Calculated properties

Cu5In (space group P-6m2)
functional: GGA-PBEsol
lattice constant a: 2.737 Å
lattice constant c: 12.37 Å
density: 8.945 g/cm³
mean distance to the nearest neighbour: 2.538 Å

monoclinic PtCoIr₂O₆ (space group P2/m)
functional: PBE+U
lattice constant a: 6.141 Å
lattice constant b: 3.208 Å
lattice constant c: 6.189 Å
β of the conventional cell: 109.3 °

tetragonal Sn₄ZnS₅ (space group I4/mmm), under an applied pressure of 4.5 GPa
functional: r2SCAN+rVV10
lattice constant a: 3.950 Å
lattice constant c: 27.94 Å
density: 5.335 g/cm³
mean distance to the nearest neighbour: 2.511 Å
shortest distance from Zn to its first shell of neighbours: 2.291 Å
longest distance from Zn to its first shell of neighbours: 2.291 Å

GeSi2C2Sn (space group Imm2), +1.5% biaxial strain in the (010) plane
functional: r2SCAN meta-GGA
lattice constant a: 3.160 Å
lattice constant b: 11.33 Å
lattice constant c: 5.048 Å
density: 4.988 g/cm³
mean distance to the nearest neighbour: 2.053 Å
shortest distance from Sn to its first shell of neighbours: 2.393 Å

trigonal ZrTaNb₄N₆ (space group P3m1), under an applied pressure of 15 GPa
functional: GGA-PBE
lattice constant a: 3.102 Å
lattice constant c: 15.12 Å
density: 9.588 g/cm³
mean distance to the nearest neighbour: 2.179 Å
shortest distance from Zr to its first shell of neighbours: 2.231 Å
longest distance from Zr to its first shell of neighbours: 2.252 Å

trigonal HfZrTi₂W₈ (space group P3m1), under biaxial strain of +2.4% in the (0001) plane
functional: GGA-PBE
lattice constant a: 5.512 Å
lattice constant c: 8.435 Å
density: 13.74 g/cm³
mean distance to the nearest neighbour: 2.775 Å
shortest distance from Hf to its first shell of neighbours: 3.100 Å
longest distance from Hf to its first shell of neighbours: 3.356 Å

trigonal TiW₃C₂N₂ (space group P3m1), uniaxial [11̄00] strain of +0.8%
functional: GGA-PBEsol
lattice constant a: 2.898 Å
lattice constant c: 11.21 Å
density: 13.35 g/cm³
mean distance to the nearest neighbour: 2.157 Å
shortest distance from W to its first shell of neighbours: 2.132 Å
longest distance from W to its first shell of neighbours: 2.217 Å

cubic Mn₃Pt₈Ni₁₂Si₆ (space group Fm3̄m)
functional: GGA-PBE
lattice constant a: 11.60 Å

trigonal In₂Ga₂S₃Se (space group P3m1)
functional: PBE+D3(BJ)
lattice constant a: 3.760 Å
lattice constant c: 16.03 Å
density: 4.607 g/cm³
mean distance to the nearest neighbour: 2.476 Å

hexagonal BaAuBi (space group P6₃/mmc), under an applied pressure of 1 GPa
functional: r2SCAN meta-GGA
lattice constant a: 4.905 Å
lattice constant c: 9.285 Å
density: 9.325 g/cm³
mean distance to the nearest neighbour: 3.109 Å
mean distance from the Au site to its 3 nearest neighbours: 2.832 Å
observed: BaAuBi (P63/mmc) at ambient pressure: a = 4.886, c = 9.241 Å (diffraction)

tetragonal TiMoRu₃Co₃ (space group P4̄m2)
functional: GGA-PBEsol
lattice constant a: 3.709 Å
lattice constant c: 7.252 Å
density: 10.38 g/cm³
mean distance to the nearest neighbour: 2.577 Å

L10 FePd, under an applied pressure of 1.5 GPa
functional: r2SCAN meta-GGA
lattice constant a: 2.702 Å
lattice constant c: 3.724 Å
density: 9.912 g/cm³
mean distance to the nearest neighbour: 2.668 Å
observed: FePd (L1_0, P4/mmm) at ambient pressure: a = 2.73, c = 3.73 Å (small primitive tetragonal cell)

tetragonal Mn₆Cu₅Zn₂ (space group I4̄2m)
functional: GGA-PBE
lattice constant a: 8.741 Å
lattice constant c: 8.880 Å

monoclinic Sn₂Ge₃SSe₄ (space group Cm), under biaxial strain of -1% in the (001) plane
functional: r2SCAN meta-GGA
lattice constant a: 12.58 Å
lattice constant b: 5.754 Å
lattice constant c: 9.011 Å
density: 5.409 g/cm³
mean distance to the nearest neighbour: 2.582 Å
shortest distance from Ge to its first shell of neighbours: 2.433 Å

hexagonal Co₂AgAu (space group P6̄m2), uniaxial [11̄00] strain of +2.25%
functional: GGA-PBEsol
lattice constant a: 2.750 Å
lattice constant c: 17.49 Å
density: 12.46 g/cm³
mean distance to the nearest neighbour: 2.680 Å
shortest distance from Co to its first shell of neighbours: 2.679 Å
longest distance from Co to its first shell of neighbours: 2.750 Å

cubic K₂SeBr₆ (space group Fm3̄m), under an applied pressure of 1 GPa
functional: r2SCAN meta-GGA
lattice constant a: 10.30 Å
density: 3.866 g/cm³
mean distance to the nearest neighbour: 2.804 Å
shortest distance from Se to its first shell of neighbours: 2.565 Å
longest distance from Se to its first shell of neighbours: 2.565 Å
change in volume: -5.110 %
observed: K2SeBr6 (K2PtCl6 type (J1_1), Fm-3m) at ambient pressure: a = 10.38 Å